## hexagonal CrTaTe4 (P-6m2)
LDA (VWN) results
spin polarisation of the electronic states near the Fermi level: 26.40 %
largest atomic spin magnetic moment: 2.139 μB

## SrCaMn2Bi4 (P4mm)
LAK results
remark: not the ground state
spin polarisation of the electronic states near the Fermi level: -22.84 %
largest atomic spin magnetic moment: 4.208 μB

## hexagonal NbMoCo6 (P-6m2), -1.5% uniaxial deformation along [0001]
PBE results
spin polarisation of the electronic states near the Fermi level: 3.82 %
largest atomic spin magnetic moment: 0.424 μB
strain energy: 3.636 meV/atom
longitudinal stress in uniaxial tension (+) or compression (−): -5.744 GPa

## Sm2ZnVO6 (P4/mmm)
LAK results
spin polarisation of the electronic states near the Fermi level: 86.25 %
largest atomic spin magnetic moment: 5.102 μB

## hexagonal La2MoN2O2 (P-6m2)
PBEsol results
remark: doubtful
spin polarisation of the electronic states near the Fermi level: -20.40 %

## VTe2, sheet
PBE results
spin polarisation of the electronic states near the Fermi level: -20.61 %

## hexagonal CrSn2 (P6422)
WC results
remark: not the ground state; doubtful
spin polarisation of the electronic states near the Fermi level: 8.43 %

## rhombohedral Bi2RuFeO6 (R3)
PBEsol results
remark: doubtful
spin polarisation of the electronic states near the Fermi level: 47.90 %

## tetragonal KLaRu2O6 (P4/mmm)
vdW-DF-cx results
remark: doubtful
spin polarisation of the electronic states near the Fermi level: 11.16 %
largest atomic spin magnetic moment: 0.248 μB

## cubic Co2SiO4 (Fd-3m)
AM05+U results
spin polarisation of the electronic states near the Fermi level: -99.80 %
largest atomic spin magnetic moment: 2.698 μB
observed: Co2SiO4 (orthorhombic, Pnma): ordered moment = 3.3 μB (for Co, 4.2 K)

## spinel Mg2VO4, ferromagnetic configuration
PBEsol+U results
spin polarisation of the electronic states near the Fermi level: 100 %
largest atomic spin magnetic moment: 1.181 μB

## thiospinel CuV2S4
PBEsol results
spin polarisation of the electronic states near the Fermi level: 62.34 %
largest atomic spin magnetic moment: 1.314 μB

## MnPtSb (P4/nmm)
LDA results
spin polarisation of the electronic states near the Fermi level: 23.30 %
largest atomic spin magnetic moment: 3.708 μB
observed: MnPtSb (F-43m): ordered moment = 4.02 μB (for Mn, XMCD sum rules)

## Ba2LaIrO6 (Fm-3m)
PBE results
spin polarisation of the electronic states near the Fermi level: -94.00 %
largest atomic spin magnetic moment: 0.868 μB

## rhombohedral Hf2Nb2CrN5 (R3m), -3% biaxial strain parallel to (0001)
PBEsol results
remark: doubtful
spin polarisation of the electronic states near the Fermi level: -2.64 %